Calculated properties

compound, symmetry, system, method, remark, result, experiment
Ga₂SeS, P6̄m2, -0.8% uniaxial strain along [11-20], PBE+D3(BJ), -, lattice parameter c 15.68 Å; crystallographic density D_x 4.516 g/cc; nearest-neighbor distance averaged over all atoms 2.413 Å; min. Ga–1NN distance 2.375 Å; longest center-to-vertex distance in the Ga coordination polyhedron 2.459 Å; average transverse strain 0.193 %, -
SiGe, Pmc2₁, -, Tersoff (force field), -, isotropic shear modulus μ (Hill approximation) 55.87 GPa; Hill-averaged Young's modulus 137.9 GPa, -
strontium lead tin oxide (SrPbSn₂O₆), Amm2, -, WC, doubtful: it includes the strain energy of another functional's geometry, E_form -1.84 eV atom⁻¹, -
potassium aluminum oxide (KAlO₂), Fd3̄m, -, HSE06@PBE, -, calculated smallest direct gap 4.521 eV, -
V-Rh-Sn compound VRh₂Sn, I4/mmm, -, SCAN, -, net magnetic moment μ 0.44 μ_B/atom, -
TaZr₃C₂Ge₂, Cmm2, -, DFT (PBE), -, mean atomic volume 20.4 Å3/atom, -
HfO2, -, sheet, HSE06@PBE, -, electron affinity 2.39 eV, -
hafnium tungsten molybdenum nitride (HfW₃Mo₂N₆), C2/m, -3.6% biaxial strain in the (001) plane, DFT (PBE), -, calculated energy gap 0.00 eV, -
spinel MgRh₂O₄, -, +1% biaxial strain in the (111) plane, DFT (PBEsol), -, lattice parameter along the a axis 8.551 Å; crystallographic density D_x 6.252 g/cc; nearest-neighbor distance averaged over all atoms 2.023 Å; min. Mg–1NN distance 2.005 Å; longest center-to-vertex distance in the Mg coordination polyhedron 2.020 Å; out-of-plane strain ε_⊥ for the (111) orientation -1.076 %, "unstrained MgRh2O4 (spinel, Fd-3m): a = 8.53 Å"
B2 AuZn, Pm3̄m, -, DFT (PBE), -, E_form -0.22 eV atom⁻¹, "formation enthalpy -46.1 kJ/mol, or -0.239 eV/atom (298 K)"
Pb₄SeTe₃, R3̄m, +3% uniaxial strain along [11-20], DFT-LDA, -, calculated energy gap 0.44 eV, -
TiO₂ (anatase), -, -, rev-vdW-DF2, -, lowest optical-branch frequency at the BZ center (negative for an imaginary mode) 127.3 cm⁻¹, -
Mn-Co compound MnCo, P6̄m2, -1.5% uniaxial strain along [0001], DFT-LDA, -, mean atomic volume 9.7 Å3/atom, -
potassium lanthanum scandium telluride (K₂LaScTe₄), C2/m, -, DFT (PBE), -, E_form -1.38 eV atom⁻¹, -
1T-PtS2, P-3m1, -, GFN1-xTB (tight binding), -, mean atomic volume 16.1 Å3/atom, volume 18.26 Å³/atom (diffraction)
Ca-Zr-Pd-Bi compound CaZrPd₄Bi₂, R3̄m, -, DFT (PBE), -, average DOS within approximately ±0.2 eV of the Fermi level 0.251 states/eV per atom, -
tantalum vanadium oxide (TaVO₅), Pm, -, DFT (PBE), -, calculated energy gap 0.65 eV, -
Nb2SiAs, P63/mmc, -, DFT (PBEsol), -, E_form -0.51 eV atom⁻¹, -
Al2PAs, R3m, -, DFT (PBE), -, electron effective mass m* 0.33 m_e, -
palladium selenide (Pd₇Se₂), P2₁/c, -1.2% biaxial strain in the (010) plane, DFT (PBEsol), -, mean atomic volume 15.2 Å3/atom, unstrained Pd7Se2 (P21/c): volume 15.45 Å³/atom (diffraction)
RbSO₂F, P2₁/m, "+2% biaxial strain in the (001) plane, other dimensions held", DFT-LDA, doubtful, directional harmonic mean hole mass ⟨1/m_h*⟩⁻¹ 4.356 m_e, -
lithium tantalum niobium oxide (Li₂TaNbO₆), C2, -, GW (G0W0 from PBEsol), -, calculated smallest direct gap 5.699 eV, -
Nd6Mn4Pt12Pd, I4/mmm, -, DFT (PBE), -, E_form -0.81 eV atom⁻¹, -
Ge₅SiN₈, R3̄m, -, PET-OMAD-S+D3(BJ) (machine-learned potential), -, isotropic shear modulus μ (Hill approximation) 192.6 GPa; Hill-averaged Young's modulus 461.9 GPa; c11 554.8 GPa; c12 152.3 GPa; c13 68.73 GPa; c33 616.0 GPa, -